Calculated properties

When lithium bromide (LiBr) (space group Fm-3m) (on the lattice of LiCl) is calculated with GGA-PBE, the computed minimum direct band gap is 5.963 eV. As measured, unstrained LiBr (NaCl structure, Fm-3m) has a band gap of 7.95 eV. When PdVSi2 (space group Pmc2_1) is calculated with PET-OMat-S (machine-learned potential), the bulk modulus B is 149 GPa. When WCu (space group R-3m) is calculated with GGA-PBEsol, the density of states N(E) averaged over approximately EF ± 0.2 eV is 0.615 states/eV per atom and the ⟨vF⟩ is 5.746 10⁵ m/s. We ran GGA-PBE on InAl3N4 (space group Pm) (remark: without LO-TO splitting) and found that its maximum zone-center phonon frequency (no LO-TO splitting) is 754 cm^-1. When VRuSi (space group F-43m) is calculated with GGA-PBEsol, the bulk modulus B is 199 GPa. We ran HSE06@PBE on GaAlN2 (space group P3m1) (-1.5% biaxial strain in the (0001) plane) and found that its computed minimum direct band gap is 3.780 eV. When Fe2CoPtB4 (space group Pm) is calculated with PET-OMat-S (machine-learned potential), the volume is 8.6 A^3/atom. We ran GGA-PBEsol on CuAu-I ordered InGaAs2 and found that its theoretical density is 5.467 g/cm³, its mean nearest-neighbor separation is 2.513 Å, its a-axis lattice constant is 4.148 Å, its length of lattice vector c is 5.903 Å and its avg. NN distance at the As site (4 neighbors) is 2.547 Å. We ran PBE+D3(BJ) on aluminum sulfide (Al2S3) (space group P-3m1) and found that its lowest optical-branch frequency at the BZ center (negative for an imaginary mode) is -113.0 cm^-1, its direction-averaged optical dielectric constant is 6.350 and its long-wavelength index of refraction (isotropic average) is 2.520. When Heusler VMn2Al is calculated with r2SCAN meta-GGA (remark: doubtful), the volume is 13.9 A^3/atom. When MgZnSSe (space group P3m1) (at 3 GPa) is calculated with GGA-PBEsol, the computed minimum direct band gap is 2.019 eV. We ran r2SCAN+D3(BJ)-ATM on tetragonal copper(I) sulfide (+0.5% uniaxial strain along [110]) and found that its volume is 14.4 A^3/atom. In experiments on unstrained Cu2S (P43212), the volume is 15.02 Å³/atom (diffraction).